First-principles data

PET-OMat-S (machine-learned potential) run on Y₂LuLaO₆ [Pm], -1% uniaxial strain parallel to [010] finished: volume = 14.2 Å³/atom
PET-OMat-S (machine-learned potential) run on SiC [Pmma] finished: volume = 10.8 Å³/atom [experiment: SiC (R3m): volume = 10.35 Å³/atom (diffraction)]
GGA-PBE run on ZrHfSi₂O₈ [C222] finished: volume = 11.6 Å³/atom
GGA-PBEsol run on PtCoW₂ [Pmm2], at a pressure of 4 GPa finished: volume = 13.8 Å³/atom
Tersoff (force field) run on zinc-blende SiGe, biaxially strained by +0.8% in the (110) plane finished: volume = 21.5 Å³/atom
GGA-PBEsol run on MnCo₂Fe₃ [P4/mmm] finished: volume = 10.9 Å³/atom
GGA-PBEsol run on Al₃Cd₅ [Amm2], biaxially strained by -1% in the (001) plane finished: volume = 19.8 Å³/atom
revPBE+D3(BJ) run on SrSbSe2F [P4/nmm], -2.4% biaxial strain in the (001) plane finished: volume = 23.0 Å³/atom
GGA-PBEsol run on SnGe [R-3m], biaxially strained by +1% in the (0001) plane finished: volume = 29.2 Å³/atom
GFN1-xTB (tight binding) run on WC-type VN [P-6m2], +3% uniaxial strain along [1-100] finished: volume = 8.0 Å³/atom [experiment: unstrained VN (Fm-3m): volume = 8.79 Å³/atom (diffraction)]
GGA-PBEsol run on CuPbK₂Cl₆ [Fm-3m] finished: volume = 26.7 Å³/atom
GGA-PBEsol run on NiAl₂ [P-3m1] finished: volume = 13.5 Å³/atom
PBE+D3 run on InSe [R3m] finished: volume = 30.0 Å³/atom
GGA-PBEsol run on Zn₂HgSe₃ [Immm] finished: volume = 19.9 Å³/atom
GGA-PBEsol run on TiSe [P63/mmc] finished: volume = 16.5 Å³/atom [experiment: volume = 17.06 Å³/atom (diffraction)]
GGA-PBEsol run on cubic diamond (C) finished: volume = 5.6 Å³/atom [experiment: volume = 5.67 Å³/atom (283 K, diffraction)]
GGA-PBEsol run on Hf8C3N3 [C2/m] finished: volume = 13.4 Å³/atom
PET-OMat-S (machine-learned potential) run on GaAuOTe [R3m], at a pressure of 2 GPa finished: volume = 18.6 Å³/atom
GGA-PBE run on AlGaAsSb [P3m1] finished: volume = 26.6 Å³/atom
WC run on MoTi [Cmmm] finished: volume = 15.5 Å³/atom
GGA-PBEsol run on alpha-Si3N4 [P31c] finished: volume = 10.5 Å³/atom [experiment: volume = 10.49 Å³/atom (diffraction)]
PET-MAD-S 1.6 (machine-learned potential) run on Nb₂Hf₂C₃N [R3m] finished: volume = 11.7 Å³/atom
Stillinger-Weber (force field) run on Zn3SSeTe [P3m1], +1.5% biaxial strain in the (11-20) plane finished: volume = 24.2 Å³/atom
MACE-MPA-0 (machine-learned potential) run on Ag₂S [Cmcm], biaxially strained by -1.2% in the (100) plane (remark: doubtful: it relaxed to a cell whose proportions differ from the given one's by over 8%) finished: volume = 22.7 Å³/atom [experiment: unstrained Ag2S (P21/c): volume = 18.95 Å³/atom (diffraction)]